Calculated properties

Al<sub>2</sub>O<sub>3</sub> [C2/m] | rigid-ion Morse (force field) | cell volume per atom: 8.6 Å3/atom [measured: Al2O3 (R-3c): volume 8.50 Å³/atom (diffraction)]
TlIn<sub>3</sub>H<sub>4</sub>O<sub>4</sub> [P1] | MACE-MPA-0+D3(BJ) (machine-learned potential) | cell volume per atom: 16.7 Å3/atom